First-principles data

Compound & Space group & Case & Method & Remark & Result & measured \\
\hline
Y2PdAg & Fm-3m & Zn substituting for Ag, 1 in 8 & r²SCAN & - & unit-cell parameter a 7.109 Å; lattice volume change on a per-atom basis -0.292 % & - \\
cubic InIrY$_{4}$ & F$\bar{4}$3m & - & r²SCAN & - & unit-cell parameter a 13.69 Å & - \\
hcp Co & P6$_{3}$/mmc & Al substitutional, 1 in every 36 substituted & r²SCAN & - & unit-cell parameter a 2.475 Å; cell length c 4.030 Å; mean distance between the dopant and its 12 nearest neighbours 2.511 Å; lattice volume change on a per-atom basis 1.039 % & - \\
monoclinic CInScTi$_{2}$ & P2/m & substitutional Zr impurity at the Sc site, 1 in every 6 substituted & r²SCAN & - & unit-cell parameter a 4.263 Å; cell length b 4.263 Å; cell length c 4.482 Å; mean distance between the dopant and its 2 nearest neighbours 2.280 Å; lattice volume change on a per-atom basis 0.274 % & - \\
trigonal Au$_{2}$Bi$_{3}$Cu$_{4}$Sn$_{3}$ & P3m1 & - & r²SCAN & - & unit-cell parameter a 4.341 Å; cell length c 15.77 Å & - \\
orthorhombic CaO$_{3}$V & Pnma & - & r²SCAN & - & unit-cell parameter a 5.326 Å; cell length b 7.501 Å; cell length c 5.290 Å & b = 7.521 Å (on the paper's own axes) \\
orthorhombic Ir$_{5}$PtW$_{2}$ & Amm2 & substitutional Rh impurity at the Ir site (site 2 of 3), 1 in every 20 substituted & r²SCAN & - & unit-cell parameter a 4.413 Å; cell length b 5.534 Å; cell length c 9.536 Å; mean distance between the dopant and its 12 nearest neighbours 2.741 Å; lattice volume change on a per-atom basis -0.107 % & - \\
triclinic Al$_{3}$Cu$_{4}$Ir$_{3}$ & P$\bar{1}$ & - & PBEsol & - & unit-cell parameter a 2.825 Å; cell length b 5.847 Å; cell length c 8.525 Å & - \\
monoclinic ClLaO$_{2}$Pb & P2$_{1}$/m & - & r²SCAN & - & unit-cell parameter a 6.970 Å; cell length b 4.098 Å; cell length c 8.364 Å & - \\
monoclinic GaMn$_{3}$ & P2$_{1}$/m & substitutional Al impurity at the Ga site, 1 in every 8 substituted & PBEsol & doubtful & unit-cell parameter a 5.026 Å; cell length b 4.143 Å; cell length c 5.157 Å; mean distance between the dopant and its 12 nearest neighbours 2.566 Å; lattice volume change on a per-atom basis 0.196 % & - \\
orthorhombic HfNTi$_{2}$ & Cmmm & substitutional Cr impurity at the Ti site, 1 in every 18 substituted & r²SCAN & - & unit-cell parameter a 4.589 Å; cell length b 8.417 Å; cell length c 3.034 Å; mean distance between the dopant and its 2 nearest neighbours 1.961 Å; lattice volume change on a per-atom basis -1.137 % & - \\
rhombohedral Fe$_{2}$MnSn & R$\bar{3}$m & - & PBEsol & doubtful & unit-cell parameter a 4.165 Å; cell length c 10.16 Å & - \\
rhombohedral BiGd$_{6}$O$_{12}$ & R$\bar{3}$ & - & PBEsol & - & unit-cell parameter a 9.957 Å; cell length c 9.413 Å & - \\
trigonal AgAu$_{2}$CoIn & P3m1 & substitutional Ru impurity at the Co site, 1 in every 6 substituted & PBEsol & - & unit-cell parameter a 4.348 Å; cell length c 5.525 Å; mean distance between the dopant and its 11 nearest neighbours 2.783 Å; lattice volume change on a per-atom basis 0.831 % & - \\
orthorhombic AuGe$_{3}$Sr$_{2}$ & Fmmm & - & r²SCAN & - & unit-cell parameter a 8.655 Å; cell length b 9.285 Å; cell length c 14.95 Å & - \\
Au5Cu & - & (010) film, about 8 Å thick ({11-20} on the underlying hexagonal axes) & PBEsol & - & unit-cell parameter a 4.671 Å; cell length b 14.40 Å; mean nearest-neighbour (NN) spacing 2.649 Å; vertical distance between the top and bottom atoms 7.201 Å & - \\
hexagonal CaHgO$_{2}$ & P6$_{3}$/mmc & substitutional Sc impurity at the Ca site, 1 in every 8 substituted & r²SCAN & - & unit-cell parameter a 3.531 Å; cell length c 12.45 Å; mean distance between the dopant and its 6 nearest neighbours 2.153 Å; lattice volume change on a per-atom basis -2.528 % & - \\
orthorhombic Al$_{2}$As$_{2}$GaSb & Imm2 & substitutional In impurity at the Ga site, 1 in every 9 substituted & r²SCAN & - & unit-cell parameter a 4.135 Å; cell length b 12.42 Å; cell length c 5.844 Å; mean distance between the dopant and its 4 nearest neighbours 2.673 Å; lattice volume change on a per-atom basis 0.791 % & - \\
Pt4S4SeTe3 & Cm & As substituting for S (site 1 of 3), 1 in 12 & PBEsol & - & unit-cell parameter a 10.05 Å; cell length b 7.569 Å; cell length c 8.224 Å; mean distance between the dopant and its 3 nearest neighbours 2.529 Å; lattice volume change on a per-atom basis -0.713 % & - \\
monoclinic BaBr$_{2}$H & P2/m & substitutional Eu impurity at the Ba site (10-fold site), 1 in every 8 substituted & PBEsol & - & unit-cell parameter a 5.327 Å; cell length b 5.374 Å; cell length c 7.597 Å; mean distance between the dopant and its 10 nearest neighbours 3.264 Å; lattice volume change on a per-atom basis -1.745 % & - \\
tetragonal AgLa$_{2}$LiO$_{2}$Se$_{2}$ & P$\bar{4}$m2 & - & HSE06 & - & unit-cell parameter a 4.107 Å; cell length c 9.252 Å; mass density 6.200 g/cc; mean nearest-neighbour (NN) spacing 2.523 Å; average bond length from Ag to its 8 closest atoms 2.786 Å & - \\
orthorhombic SnTe & Pnma & substitutional Al impurity at the Sn site, 1 in every 16 substituted & r2SCAN+rVV10 & - & unit-cell parameter a 12.37 Å; cell length b 4.384 Å; cell length c 4.668 Å; mean distance between the dopant and its 3 nearest neighbours 2.739 Å; lattice volume change on a per-atom basis -1.957 % & - \\
rhombohedral F$_{6}$InNi & R$\bar{3}$ & - & r²SCAN & - & unit-cell parameter a 5.076 Å; cell length c 13.74 Å & - \\
orthorhombic Pt$_{2}$PuSi$_{2}$ & Cmme & substitutional Ga impurity at the Si site (4-fold site), 1 in every 12 substituted & PBEsol & not the ground state & unit-cell parameter a 5.872 Å; cell length b 5.928 Å; cell length c 9.862 Å; mean distance between the dopant and its 4 nearest neighbours 2.489 Å; lattice volume change on a per-atom basis 0.554 % & - \\